Computed values

SiO$_{2}$ (silicon(IV) oxide) in C222$_{1}$ by DFT-r2SCAN => volume 14.9 Å³ per atom [experiment: volume = 15.08 Å³/atom (diffraction)]
HgB2CSi in Pmn21 by DFT (LDA) => volume 13.1 Å³ per atom
WMoTe4 in Pmma by rev-vdW-DF2 => volume 26.5 Å³ per atom
Sn$_{2}$Cd$_{2}$PbS$_{5}$ in I4/mmm by DFT-PBEsol => volume 23.4 Å³ per atom
Si2CGe in Pmn21 by DFT-PBEsol => volume 14.7 Å³ per atom
ordered AlAs$_{0.25}$P$_{0.75}$ in Pm$\bar{3}$m by DFT-PBEsol => volume 16.5 Å³ per atom
ordered Cd$_{0.75}$Zn$_{0.25}$Se in Amm2 by Stillinger-Weber (force field) => volume 26.4 Å³ per atom
Zn2STe in R3m by Stillinger-Weber (force field) => volume 24.3 Å³ per atom
shandite Pb$_{2}$Ni$_{3}$S$_{2}$ by RPBE => volume 19.4 Å³ per atom [experiment: volume = 17.51 Å³/atom (diffraction)]
WSeTe in P63mc by PET-OMAD-S+D3(BJ) (machine-learned potential) => volume 20.7 Å³ per atom
ordered Na$_{0.5}$Li$_{1.5}$CO$_{3}$ in C2/m by MACE-MPA-0 (machine-learned potential) => volume 12.4 Å³ per atom
ordered InP$_{0.25}$Sb$_{0.75}$ in Amm2 by DFT-r2SCAN => volume 32.7 Å³ per atom
ZrTiHfSe$_{4}$Te$_{2}$ in Cm by r2SCAN+D3(BJ) => volume 26.2 Å³ per atom
Heusler InAg$_{2}$Li in Fm$\bar{3}$m by DFT-PBE => volume 18.3 Å³ per atom [experiment: volume = 17.72 Å³/atom (diffraction)]
Sb$_{4}$Se$_{3}$SI$_{4}$ in Pm by SevenNet-0+D3(BJ) (machine-learned potential) => volume 32.3 Å³ per atom
ScBiGa2O6 in R3 by MACE-MPA-0 (machine-learned potential) => volume 11.8 Å³ per atom
MnZrO3 in R3c by PET-OMat-S (machine-learned potential) (remark: not the ground state) => volume 12.5 Å³ per atom
ReSTe in F$\bar{4}$3m by SevenNet-0 (machine-learned potential) => volume 22.8 Å³ per atom [experiment: volume = 21.19 Å³/atom (diffraction)]
Hg$_{2}$CdZn$_{3}$S$_{6}$ in P1 by DFT-PBE => volume 23.2 Å³ per atom
Ge$_{2}$Sb$_{2}$Se$_{2}$Te$_{2}$S in Cm by SevenNet-0 (machine-learned potential) => volume 30.1 Å³ per atom
ordered CsI$_{0.5}$Br$_{0.5}$ in P4/mmm by PET-OMat-S (machine-learned potential) => volume 56.0 Å³ per atom
ordered In$_{0.75}$Ga$_{0.25}$Se$_{0.75}$S$_{0.25}$ in Cm by r2SCAN+D3(BJ) => volume 27.5 Å³ per atom
Sn$_{2}$CdTe$_{3}$ in P$\bar{3}$m1 by PET-OMat-S (machine-learned potential) => volume 31.4 Å³ per atom
AgCuLi$_{2}$S$_{2}$ in P$\bar{4}$m2 by PET-OMAD-S (machine-learned potential) => volume 15.5 Å³ per atom
Zr$_{2}$MgO$_{5}$ in Cmcm by rigid-ion Morse (force field) => volume 13.8 Å³ per atom
ordered Hf$_{0.6}$Zr$_{0.4}$C in Immm by DFT-PBEsol => volume 12.5 Å³ per atom
Ni$_{2}$CoFe$_{4}$ in R$\bar{3}$m by DFT-PBE => volume 11.5 Å³ per atom
MnFe2 in Fmmm by PET-OMat-S (machine-learned potential) => volume 11.2 Å³ per atom
ordered Cs$_{0.5}$Li$_{0.5}$Br$_{0.25}$Cl$_{0.75}$ in P$\bar{4}$m2 by revPBE+D3(BJ) => volume 30.2 Å³ per atom
CsO$_{3}$Cl in Pmn2$_{1}$ by MACE-MPA-0 (machine-learned potential) (remark: doubtful: it relaxed to a cell whose proportions differ from the given one's by over 8%) => volume 22.8 Å³ per atom [experiment: CsO3Cl (R3m): volume = 19.67 Å³/atom (298 K, diffraction)]
CdMg2O3 in R3 by DFT-r2SCAN => volume 13.3 Å³ per atom
TmMg$_{3}$ in Pm$\bar{3}$m by DFT-PBEsol => volume 25.4 Å³ per atom